DFT results

Task: estimate the SG4 result for a (101)-oriented Ga4CuY5 surface (space group P4/mmm, no. 123) (13.7 Å thick).
Answer: work function φ 3.5 eV

Q: What does AM05 give for the (100) surface of Pb4SnSe5 (space group Immm) (8.6 Å film)?
A: The valence band maximum below the vacuum level is 4.4 eV.

Task: estimate the hybrid DFT (HSE06) result for the (110) surface of MoCo2Al (space group P4/mmm) (7.6 Å film).
Answer: work function φ 4.6 eV

Task: estimate the DFT (r2SCAN) result for a neutral germanium vacancy (VGe) in InSc4GeC2 (space group P-6m2, no. 187) (32 atoms per supercell).
Answer: N(E) within ~0.4 eV of E_F 0.423 states/eV per atom

Q: What does N12 give for a (10-10)-oriented InPtTh surface (space group P-62m, no. 189) (13.0 Å thick)?
A: The work function φ is 2.8 eV.

Task: estimate the DFT (r2SCAN) result for the (100) surface of SmSF (space group P4/nmm) (3.9 Å film).
Answer: E_surf 0.4 J/m²

Task: estimate the hybrid DFT (HSE06) result for a (010)-oriented MoV surface (space group Pmmn, no. 59) (13.0 Å thick).
Answer: computed E_g 0.0 eV

Q: What does hybrid DFT (HSE06) give for an antimony-for-tin substitution (SbSn) in SnTi2 (space group P6_3/mmc, no. 194) (25% Sb substitution)?
A: The N(E) within ~0.4 eV of E_F is 0.621 states/eV per atom.

Task: estimate the Stillinger-Weber (force field) result for a nanosheet of Mo4TeSe2S5.
Answer: ΔE_mix vs. isostructural 2D Mo2SeS3 and 2D Mo2Te3Se 16.91 meV per atom

Q: What does DFT (r2SCAN) give for a neutral oxygen vacancy (VO) in InCu6O8Cl (space group Fm-3m, no. 225) (32 atoms per supercell)?
A: The N(E) within ~0.4 eV of E_F is 0.458 states/eV per atom.

Q: What does DFT (PBEsol) give for an indium-for-cadmium substitution (InCd) (next to 1 Se and 3 Te) in HgCdSeTe (space group P2, no. 3) (1-in-6 replacement)?
A: The computed energy of the lowest unoccupied state relative to the highest occupied state is 0.000 eV.

Task: estimate the optPBE-vdW result for Ga4Mn (space group R-3m, no. 166).
Answer: N(E) within ~0.4 eV of E_F 0.399 states/eV per atom and largest local magnetic moment (spin contribution) 1.040 Bohr magnetons
When Ga4Mn (cubic PtHg4 type, Im-3m) is measured, the ordered moment is 0.8 μB (for Mn, 1.5 K, neutron powder diffraction).

Q: What does DFT (PBEsol) give for RuCaBN (space group P4/nmm, no. 129)?
A: The lowest zone-center optical phonon frequency (negative if imaginary) is 122.2 cm^-1.

Task: estimate the DFT (PBEsol) result for a (010)-oriented MoHfTi2C4 surface (space group C2/m, no. 12) (4.6 Å thick).
Answer: work function φ 4.0 eV

Task: estimate the SevenNet-l3i5+D3(BJ) (machine-learned potential) result for Cs substituting for Rb in alpha-RbN3 (space group I4/mcm) (1 in 8).
Answer: substitution energy 0.0 eV

Q: What does WC give for a (010)-oriented ZnCa2NAs surface (space group P2_1/m, no. 11) (7.6 Å thick)?
A: The valence band maximum below the vacuum level is 3.4 eV.

Task: estimate the hybrid DFT (HSE06) result for a neutral aluminum vacancy (VAl) (next to 10 Al) in Al11PdLa (space group P-1, no. 2) (26-atom simulation cell, with respect to the elemental phases) (remark: doubtful: it includes the strain energy of another functional's geometry).
Answer: formation energy 0.2 eV

Q: What does SCAN+rVV10 give for neutral antisite platinum on the scandium sublattice (PtSc) (site 2 of 3) in Ni4PtSc5 (space group P4/mmm, no. 123) (40 atoms per supercell)?
A: The N(E) within ~0.4 eV of E_F is 0.602 states/eV per atom.

Task: estimate the r2SCAN+SOC result for a neutral platinum vacancy (VPt) (site 2 of 4) in Ga2Pt9Y (space group P4/mmm, no. 123) (24-atom simulation cell, with respect to the elemental phases) (remark: doubtful: it includes the strain energy of another functional's geometry).
Answer: formation energy 1.0 eV

Q: What does hybrid DFT (HSE06) give for a cobalt-for-rhodium substitution (CoRh) in half-Heusler RhScTe (1-in-8 replacement)?
A: The computed maximum gap around the Fermi energy is 1.100 eV and the computed energy of the lowest unoccupied state relative to the highest occupied state is 1.100 eV.

Task: estimate the DFT (r2SCAN) result for a nitrogen-for-oxygen substitution (NO) (next to 1 Sn) in SnMnSr4O8 (space group P4/mmm, no. 123) (1-in-16 replacement) (remark: not the ground state; doubtful).
Answer: spin polarization ratio near the Fermi energy 93.53 %

Task: estimate the r2SCAN+SOC result for neutral antisite phosphorus on the tin sublattice (PSn) in SnPd4BaP2 (space group P4/mmm, no. 123) (32-atom simulation cell, with respect to the elemental phases) (remark: doubtful: it includes the strain energy of another functional's geometry).
Answer: formation energy 0.5 eV

Task: estimate the r2SCAN+rVV10 result for a manganese-for-titanium substitution (MnTi) (site 1 of 2) in NbTi4Zr2N7 (space group Immm, no. 71) (25% Mn substitution).
Answer: N(E) within ~0.4 eV of E_F 0.374 states/eV per atom, spin polarization ratio near the Fermi energy 1.82 %, cell spin magnetic moment 4.209 Bohr magnetons and largest local magnetic moment (spin contribution) 3.958 Bohr magnetons

Task: estimate the AM05 result for a (111)-oriented L12-ordered Pt3Cr surface (8.9 Å thick) (remark: doubtful: it includes the strain energy of another functional's geometry).
Answer: E_surf 2.2 J/m²

Q: What does hybrid DFT (HSE06) give for neutral antisite rhodium on the germanium sublattice (RhGe) in Al4RhYGe2 (space group R-3m, no. 166) (32-atom simulation cell, with respect to the elemental phases) (remark: doubtful: it includes the strain energy of another functional's geometry)?
A: The formation energy is 0.1 eV.

Task: estimate the hybrid DFT (HSE06) result for a nickel-for-palladium substitution (NiPd) in PdRhSc2 (space group P4/mmm, no. 123) (1-in-8 replacement).
Answer: N(E) within ~0.4 eV of E_F 0.428 states/eV per atom

Task: estimate the DFT (r2SCAN) result for ordered Mo2.5W0.5Al4 (space group Amm2, no. 38) (remark: doubtful: the cell and its end members may not have kept one structure).
Answer: E_mix (ref. W3Al4 and Mo3Al4, both I4/mmm) -2.619 meV per atom

Task: estimate the r2SCAN+rVV10 result for a cobalt-for-vanadium substitution (Co(V)) in VCa3N3 (space group Cmcm, no. 63) (1-in-4 replacement).
Answer: cell spin magnetic moment 4 Bohr magnetons and largest local magnetic moment (spin contribution) 2.416 Bohr magnetons

Q: What does DFT (r2SCAN) give for a chlorine-for-selenium substitution (ClSe) (site 1 of 4) in SnCdAg2Se4 (space group Pm, no. 6) (12.5% Cl substitution)?
A: The lattice constant a is 6.941 Å, the lattice constant b is 4.485 Å, the c-axis lattice parameter is 7.302 Å, the average bond length at the dopant site (4 nearest neighbors) is 2.807 Å and the relative change in mean atomic volume is 0.474 %.

Q: What does SCAN0 give for B5N3P2 (space group Imm2)?
A: The computed maximum gap around the Fermi energy is 1.807 eV and the computed energy of the lowest unoccupied state relative to the highest occupied state is 1.807 eV.

Task: estimate the hybrid DFT (HSE06) result for In substituting for Mo in MoP2 (space group Cmc21) (25% In).
Answer: N(E) within ~0.4 eV of E_F 0.226 states/eV per atom

Q: What does rVV10 give for SnPtS4 (space group P2/m)?
A: The hole effective mass (harmonic mean over directions) is 0.490 m_0 and the E_mix (ref. SnS2 and PtS2, both P-3m1) is -22.21 meV per atom.